Simulation summary

When Ga_{Ir} in rutile IrO2 (1 in every 8 substituted) is calculated with GGA-PBEsol, the ΔE_sub is -2.63 eV.
When monoclinic Bi2Sb2S3Te3 (Cm) is calculated with GGA-PBEsol, the minimum interatomic distance is 2.598 angstrom.
In experiments on Li3Sb (hexagonal, P63/mmc), the electron affinity is 2.9 eV (n-type). We ran LDA on hexagonal Li3Sb(11-20) (P63/mmc) (4.6 Å thin film) and found that its electron affinity is 2.78 eV.
We ran GGA-PBEsol on trigonal Ta6C2N(11-20) (P312) (10.8 Å thin film) and found that its density of electronic states g(E) within roughly 0.2 eV on either side of the Fermi level is 0.573 states/eV per atom.
When a (001)-cut slab of Ni (thickness ~9 Å, Pd replacing the outermost Ni atoms) is calculated with GGA-PBEsol, the magnetization M is 0.47 μ_B/atom.
When trigonal NiPdCo(11-20) (P3m1) (6.5 Å thin film) is calculated with revPBE, the density of electronic states g(E) within roughly 0.2 eV on either side of the Fermi level is 1.133 states/eV per atom, the degree of spin polarisation around EF is -67.40 % and the maximum atom-resolved spin moment is 2.019 μ_B.
In the lab, GaInO3 (P63/mmc) shows a volume of 11.42 Å³/atom (diffraction). We ran PET-OMAD-S (machine-learned potential) on rhombohedral GaInO3 (R-3) and found that its volume per atom is 11.2 Å^3/atom.
When Se_{Br} in tetragonal CuBrI (P-4m2) (1 in every 8 substituted) is calculated with GGA-PBE, the density of electronic states g(E) within roughly 0.4 eV on either side of the Fermi level is 0.951 states/eV per atom.
We ran rev-vdW-DF2 on an atomically thin sheet of trigonal HfSeTe (P3m1) (N = 3 layers) (remark: doubtful) and found that its work function φ is 5.11 eV.
When orthorhombic ordered Hf0.5Zr0.5O2(010) (Pmmn) (5.4 Å thin film) is calculated with revPBE, the ionization potential (IP) is 4.47 eV.
When V_{O}^{0} (site 3 of 6) in rhombohedral AlInZn3O6 (R3m) (supercell of 33 atoms) is calculated with GGA-PBEsol, the avg. 1NN radial relaxation around the defect (+ outward, − inward) is -0.138 angstrom and the max. displacement of host atoms is 0.262 angstrom.
As measured, bulk SiO2 (amorphous, fused silica) has a band gap of 8.9 eV. When the (110) surface of SiO2 (I-4) (18.8 Å film) is calculated with PBE0@PBE, the computed Eg is 6.43 eV.
We ran GGA-PBEsol on orthorhombic Sc2InN3 (Immm) and found that its computed Eg is 1.07 eV.
We ran HSE06@PBE on an atomically thin sheet of monoclinic Sb4SSeTe4 (Pm) (number of layers: 1) and found that its computed Eg is 1.20 eV.
When S_{P} in trigonal MoP (P3m1) (1 in every 18 substituted) is calculated with r²SCAN, the density of electronic states g(E) within roughly 0.4 eV on either side of the Fermi level is 0.358 states/eV per atom.
We ran WC on orthorhombic Pt3Cu2La (Cmmm) and found that its density of electronic states g(E) within roughly 0.4 eV on either side of the Fermi level is 0.448 states/eV per atom.
When S_{Sb} (next to 3 Ga and 1 In) in monoclinic GaInAsSb (Pm) (12.5% S doping) is calculated with GGA-PBEsol, the computed ε(lowest unoccupied) − ε(highest occupied) is 0.000 eV.
We ran HSE06@PBE on Se substituting for Te (next to 2 Bi and 1 Sb) in a sheet of BiSbTe3 (1 in 12) (remark: doubtful) and found that its ionization potential (IP) is 5.52 eV.
When monoclinic W3GeSi5(001) (C2) (19.9 Å thin film) is calculated with LAK (remark: doubtful: it includes the strain energy of another functional's geometry), the surface energy σ is 1.92 J/m2.
When trigonal ordered Si0.5Ge0.5 (P3m1) is calculated with GGA-PBE, the a-axis lattice constant is 3.973 angstrom and the c is 9.693 angstrom.
When cubic Sn3Y(111) (Pm-3m) (13.3 Å thin film) is calculated with optB86b-vdW (remark: doubtful), the density of electronic states g(E) within roughly 0.2 eV on either side of the Fermi level is 0.515 states/eV per atom.
When rhombohedral ordered Ba0.5Sr0.5O(11-20) (R-3m) (3.8 Å thin film) is calculated with GGA-PBE, the surface energy σ is 0.58 J/m2.
Measurements on HfC (phase not stated) find a mean surface energy of 2.13 J/m² (1723 K, multiphase equilibrium). We ran LDA on rock-salt HfC(110) (Fm-3m) (4.9 Å thin film) and found that its surface energy σ is 4.18 J/m2.
We ran PBE+D3(BJ) on monoclinic Zn2MgSi3N6 (Cm) and found that its alloy formation enthalpy from the R3m parent compounds ZnSiN2 and MgSiN2 is -9.463 meV atom⁻¹.